DFT results

| Formula | Space group | Method | Cell volume per atom [A^3/atom] | expt. |
|---|---|---|---|---|
| Cs$_{4}$Ba$_{3}$Mg$_{10}$P$_{10}$ | I4/mmm, #139 | LAK | 26.6 | - |
| NiOs$_{2}$O$_{6}$ | R3, #146 | r²SCAN+U | 11.0 | - |
| LaYAl$_{2}$O$_{6}$ | R32, #155 | hybrid DFT (HSE06) | 10.5 | - |
| Fe(BF4)F | P4/n | r²SCAN+U | 11.5 | - |
| Li$_{3}$Ni$_{4}$Ge$_{2}$ | P-3m1, #164 | DFT (r2SCAN) | 11.4 | - |
| RbFeF$_{3}$ | C2/c, #15 | r²SCAN+U | 16.8 | - |
| triclinic CaGe$_{2}$O$_{5}$ | - | DFT (PBE) | 11.9 | volume = 11.35 Å³/atom (diffraction) |
| YAc$_{3}$Te$_{6}$ | R-3c, #167 | r²SCAN+D4 | 35.6 | - |
| LiBeP | F-43m, #216 | hybrid DFT (HSE06) | 12.7 | LiBeP (P4/nmm): volume = 13.15 Å³/atom (diffraction) |
| CsB$_{3}$O$_{5}$ | Cc, #9 | DFT (r2SCAN) | 13.5 | CsB3O5 (P212121): volume = 13.35 Å³/atom (diffraction) |
| RbHoCl$_{4}$ | P2/c, #13 | DFT (r2SCAN) | 34.5 | - |
| NaLiN | I4/mmm, #139 | r²SCAN+rVV10 | 16.7 | - |
| GdZnSi | P-6m2, #187 | DFT (PBE) | 20.2 | - |
| Sc3Ru3PS2 | P-62m | DFT (PBE) | 14.9 | - |
| Zn$_{2}$P$_{2}$S$_{6}$ | C2/m, #12 | r²SCAN+rVV10 | 19.8 | - |
| Li$_{4}$TiS$_{4}$ | P4$_{2}$/nmc, #137 | r²SCAN+rVV10 | 19.8 | - |
| SrCdBi | P-6m2, #187 | DFT (r2SCAN) | 33.4 | - |
| PdSb2 | Pa-3 | DFT (r2SCAN) | 23.2 | volume = 22.51 Å³/atom (diffraction) |
| Tm$_{2}$CuIn | Fm-3m, #225 | DFT (r2SCAN) | 22.8 | - |
| PtP$_{4}$F$_{12}$ | I-43m, #217 | r²SCAN+D4 | 15.6 | - |
| PtSnSe | Pmn21 | DFT (PBE) | 22.3 | - |
| Cs$_{2}$RhH$_{5}$ | Fmm2, #42 | DFT (r2SCAN) | 23.3 | - |
| Sr$_{2}$Sb$_{2}$O$_{3}$Se$_{2}$ | C2, #5 | DFT (r2SCAN) | 22.2 | - |
| Li$_{2}$Co$_{3}$O$_{6}$ | C2/m, #12 | DFT (r2SCAN) | 8.7 | - |